Computed values

* CaB₆ (calcium hexaboride) in Pm3̄m: DFT (PBEsol) volume 10 Å³ per atom; vs experiment: volume = 10.17 Å³/atom (diffraction)
* TiZrCa₂O₆ in P4mm: SevenNet-l3i5 (machine-learned potential) (remark: doubtful: it relaxed to a cell whose proportions differ from the given one's by over 8%) volume 14 Å³ per atom
* Nb₄SrEuO₁₂ in Amm2: PBE+U volume 14 Å³ per atom
* Pb₂Hf₃Ca₃C₂ in P4̄m2: DFT (PBEsol) volume 20 Å³ per atom
* K₂SeBr₆ (potassium hexabromoselenate) in Fm3̄m: DFT (PBE) volume 34 Å³ per atom; vs experiment: volume = 30.91 Å³/atom (diffraction)
* AlB₃N₄ in Amm2: rVV10 volume 10 Å³ per atom
* GaScN₂ in P4/mmm, [110] axis strained uniaxially by +0.8%: PET-MAD-S 1.6+D3(BJ) (machine-learned potential) volume 10 Å³ per atom
* GaSBr in Pmmn, [010] axis strained uniaxially by -1.2%: SevenNet-0+D3(BJ) (machine-learned potential) volume 23 Å³ per atom
* cubic rubidium cadmium trifluoride: DFT-LDA volume 16 Å³ per atom
* TiSnSi₂O₈ in I4̄m2: SevenNet-l3i5 (machine-learned potential) volume 10 Å³ per atom
* InBP₂ in P3̄m1: DFT (PBEsol) volume 16 Å³ per atom
* AlBN₂ in Cm, biaxially strained by -1% in the (001) plane: DFT (PBE) volume 9 Å³ per atom
* Cd₃Se₂Te in P3m1: bond-order (force field) volume 30 Å³ per atom
* ZnCdO₂ in R3m: DFT (PBEsol) volume 14 Å³ per atom
* GaFe₃Sc₂ in P6₃/mmc: PET-OMat-S (machine-learned potential) volume 15 Å³ per atom
* Bi3SbSeTe5 in Cm, +1% biaxial strain in the (100) plane: PBE+D3(BJ) volume 33 Å³ per atom